Computed values

Compound	Symmetry	Functional	Result	experiment
rhombohedral ordered CdSe0.5Te0.5	R-3m	DFT-LDA	density of states within about 0.2 eV of the Fermi level 0.387 states/eV per atom; mean Fermi velocity 4.580 10⁵ m/s	-
hexagonal manganese bismuth	P6_3/mmc	LDA (VWN)	density of states within about 0.2 eV of the Fermi level 0.552 states/eV per atom; mean Fermi velocity 5.205 10⁵ m/s; spin polarisation near the Fermi level -1.66 %; largest spin moment on one atom 3.362 μB	ordered moment 3.5 μB (single crystal, for Mn, 300 K, single-crystal neutron diffraction)